Simulation summary

Compound; Space group; Case; Theory; Remark; Result; measured
orthorhombic NbTi; Cmmm; (010) biaxial strain, ε = +2%; DFT (PBEsol); -; "DOS near EF (about ±0.2 eV) 1.796 states/eV per atom; Fermi-surface average of vF 3.460 10⁵ m/s; E(ε) − E(0) 7.192 meV per atom; mean biaxial stress (tension positive) 3.319 GPa"; -
bcc elemental silver; -; -; SCAN; -; "elastic stiffness coefficient c44 70.14 GPa; ν_VRH 0.412"; Ag (fcc, Fm-3m): Poisson's ratio 0.37 (298 K)
ordered Sn0.5Ge0.5Se; -; free-standing 2D crystal, +0.8% in-plane uniaxial strain perpendicular to the shortest lattice vector; DFT (PBE); -; "E(ε) − E(0) 0.049 meV per atom; uniaxial stress as force per unit width (positive for tension) 0.076 N/m"; -
monoclinic ordered Hf0.5Zr0.5N; C2/m; -; SevenNet-l3i5 (machine-learned potential); -; formation energy per atom -1.72 eV per atom; -
tetragonal LiAgSe; P4/mmm; lattice fixed to that of InLiSe; DFT (r2SCAN); -; calculated band-gap energy 0.00 eV; -
trigonal Bi2Mg2Ca; P-3m1; -; DFT (r2SCAN); -; volume per atom 30.1 A^3/atom; volume 29.57 Å³/atom (173 K, diffraction)
orthorhombic ordered BaSi1.5Ge0.5; Imm2; uniaxial [010] strain of +3%, laterally clamped; PET-OMat-S (machine-learned potential); -; "E(ε) − E(0) 4.576 meV per atom; uniaxial stress (+ tensile, − compressive) 1.805 GPa"; -
monoclinic LuCsC2O6; C2/c; at 5 GPa; DFT (PBEsol); without LO-TO splitting; highest optical phonon frequency at Γ 1542 cm-1; -